First-principles data

double perovskite Ba$_{2}$LuRuO$_{6}$, initially P$\bar{1}$ by DFT-PBEsol (remark: not the ground state; doubtful: differences from other cells or methods may come from unequal k-meshes, smearings or other settings) -> net magnetic moment μ 0.29 μB per atom
OsIn$_{3}$ [#136] by rSCAN (remark: doubtful: it includes the strain energy of another functional's geometry) -> enthalpy of formation -0.07 eV/atom
thallium antimony telluride [#166] by DFT-PBEsol (remark: doubtful: the gap is so narrow that the bands may be crossed or inverted) -> calculated lowest direct band-gap energy E$_{dir}$ 0.106 eV
Mg$_{2}$Hg$_{2}$Zn$_{3}$CuS$_{8}$ [#6] by DFT-r2SCAN -> average nearest-neighbor distance at the 4-coordinate Cu site 2.326 Å
Zr$_{3}$Ti$_{3}$CoSeS [#174] by DFT-r2SCAN -> lattice parameter a 7.070 Å, c 3.478 Å, density ρ 6.476 g/cm³, average nearest-neighbour interatomic distance 2.588 Å
SrAsH [#160], ε$_{biax}$ = +1.5% in the (0001) plane, all other strains zero by PET-OMat-S+D3(BJ) (machine-learned potential) -> strain energy per atom 2.682 meV/atom, mean in-plane stress σ$_{∥}$ (positive = tensile) 1.272 GPa
Mo$_{5}$Ru$_{3}$Ni$_{2}$ [#8], at 10 gigapascals by optB86b-vdW -> calculated bandgap 0.00 eV
tellurium disulfide [#194] by r2SCAN+D3(BJ) -> enthalpy of formation 0.28 eV/atom
Cd$_{3}$Hg$_{4}$STe$_{6}$ [#160] by PET-OMAD-S (machine-learned potential) -> compression modulus 42 GPa
La2AsSe [C2/c] by DFT-PBEsol -> DOS within ~0.4 eV of E$_{F}$ 0.422 states/eV per atom, configurational energy (Pmmn ordering taken as zero) -4.142 meV/atom
Ta$_{2}$Nb$_{2}$Ru$_{5}$ [#71] by PET-OMat-S (machine-learned potential) -> compression modulus 227 GPa
Ti5Pt [C2/m] by DFT-PBEsol -> compression modulus 142 GPa
Cs$_{6}$BiSbS$_{6}$ [#160] by DFT-r2SCAN -> median energy of optical transitions 6.264 eV
Sc$_{3}$Au$_{2}$Zn$_{2}$Sn$_{2}$ [#8] by DFT-HSE06 -> cell volume per atom 19.8 Å³/atom
germanium diselenide [#122], (110) in-plane biaxial strain of -1.5% by HSE06+BSE -> BSE refractive index at 589 nm 3.050 [lab value: unstrained GeSe2 (phase not stated): refractive index = 2.83 (at 589 nm, middle principal value)]
La4TiPS2 [P2/m] by DFT-r2SCAN -> cell volume per atom 28.0 Å³/atom
TiPtNi2Ge2 [P4mm] by PET-OMat-S (machine-learned potential) (remark: without LO-TO splitting) -> highest Γ-point phonon frequency 293 1/cm
ruthenium tetroxide [#15], at 3 gigapascals by r2SCAN+D3(BJ) -> effective mass of electrons 2.66 m_e
Ta$_{3}$SnSi [#65] by TM (remark: doubtful: the cell isn't fully relaxed) -> DOS within ~0.2 eV of E$_{F}$ 0.563 states/eV per atom
PbB2SnO6 [R-3] by DFT-PBEsol -> lowest q = 0 optical phonon frequency ν$_{opt}$ (minus sign if imaginary) 84.60 1/cm, direction-averaged optical dielectric constant 4.017, long-wavelength refractive index n$_{∞}$ averaged over polarisation directions 2.004, double refraction (n$_{e}$ − n$_{o}$) -0.108
ordered Rb$_{0.5}$K$_{0.5}$HSO$_{3}$ [#1], -1.5% strain applied along the [001] axis by DFT-PBEsol -> cell volume per atom 14.0 Å³/atom
ScZr$_{5}$ [#8] by DFT-r2SCAN -> enthalpy of formation -0.02 eV/atom
tellurite (tellurium dioxide), +1.6% axial strain along [001] at fixed cross-section by HSE06+D3 -> average nearest-neighbour interatomic distance 1.892 Å, shortest O–X distance (X in the first shell) 1.889 Å, longest O–neighbour distance in the first coordination sphere 2.124 Å
Y$_{2}$Ga$_{2}$Se [#166], (0001) in-plane biaxial strain of -1.5% by DFT-r2SCAN -> cell volume per atom 21.9 Å³/atom
Mg$_{2}$Cd$_{4}$Se$_{2}$S$_{3}$Te [#8] by DFT-r2SCAN -> calculated lowest direct band-gap energy E$_{dir}$ 1.355 eV
CrRh$_{3}$ [#59] by PBEsol+SOC -> calculated bandgap 0.00 eV
TlAgSe [#129] by rev-vdW-DF2 (remark: without LO-TO splitting) -> highest Γ-point phonon frequency 138 1/cm
tetragonal zirconium oxysulfide by PBEsol+U -> cell volume per atom 13.4 Å³/atom [lab value: ZrOS (P213): volume = 15.40 Å³/atom (diffraction)]
InGa6As3Sb4 [R3m] by DFT-PBEsol -> cell volume per atom 26.9 Å³/atom
Mo$_{2}$Co [#140] by SG4 -> DOS within ~0.2 eV of E$_{F}$ 1.066 states/eV per atom
Y$_{5}$S$_{6}$ [#12] by DFT-PBEsol -> cell volume per atom 21.9 Å³/atom
paramontroseite vanadium dioxide, +1% strain applied along the [001] axis by DFT-r2SCAN -> cell volume per atom 10.6 Å³/atom [lab value: unstrained VO2 (Pnma): volume = 11.21 Å³/atom (diffraction)]